Compound & Symmetry & Method & Remark & Result & experimental value \\
\hline
MnFeAl & P63/mmc & r²SCAN & - & cell volume per atom 13.3 Å3/atom & - \\
KLi2As & Pmmn & G0W0 with the Wannier-Mott model (from r2SCAN) & with the binding by the Wannier-Mott model & calculated optical energy gap from BSE on top of G0W0 1.83 eV; lowest zero-momentum exciton energy E$_{X}$ (G0W0/BSE) 1.83 eV & - \\
SiTe & Cmc2$_{1}$ & G₀W₀@r2SCAN (with r2SCAN's spin-orbit coupling added) & - & calculated smallest direct gap from G0W0 with spin-orbit coupling 1.32 eV; calculated minimum direct gap minus fundamental gap from G0W0 with spin-orbit coupling 0.19 eV & - \\
orthorhombic VPO$_{4}$ & Cmcm & HSE & - & calculated smallest direct band-gap energy E$_{g}$,dir 3.20 eV & - \\
rock-salt PbSe & Fm-3m & HSE & - & calculated E$_{gap}$ 0.73 eV & band gap = 0.27 eV (powder, diffuse reflectance) \\
LiAlSeS & Pmm2 & derived from AFQMC on cohesion (with the RPA's size correction) & - & correlation part of the cohesive energy 1.28 eV per atom & - \\
Fe$_{6}$Si$_{2}$B & P-62m & r²SCAN & - & maximum on-site magnetic moment 2.45 μ_B; volume magnetization μ$_{0M}$ 1.61 T; magnitude of the spin polarization at the Fermi level 47 %; magnetic energy difference ΔE = E$_{other}$ − E$_{FM}$ (lowest-energy other order) 61 meV per magnetic atom & - \\
corundum-type In$_{2}$S$_{3}$ & - & AFQMC on cohesion (with the RPA's size correction) & - & cohesive energy from auxiliary-field quantum Monte Carlo 3.59 eV per atom; fraction of the cohesive energy due to electron correlation 45.4 % & In2S3 (I41/amd): cohesive energy = 3.45 eV per atom (heats of formation) \\
CdInSbTe & R3m & the RPA on formation and cohesion (on r2SCAN's orbitals) & - & RPA-calculated E$_{form}$ -0.33 eV per atom; RPA atomization energy per atom 2.44 eV per atom & - \\
Zr$_{9}$O$_{2}$N$_{4}$ & P-3c1 & r²SCAN & - & cell volume per atom 14.4 Å3/atom & - \\
Ca$_{2}$Sn$_{3}$O$_{8}$ & C2/m & r²SCAN & - & formation energy from the elements -2.34 eV per atom & - \\
CH$_{4}$ & I-43m & r2SCAN+D4 & - & cell volume per atom 9.4 Å3/atom & - \\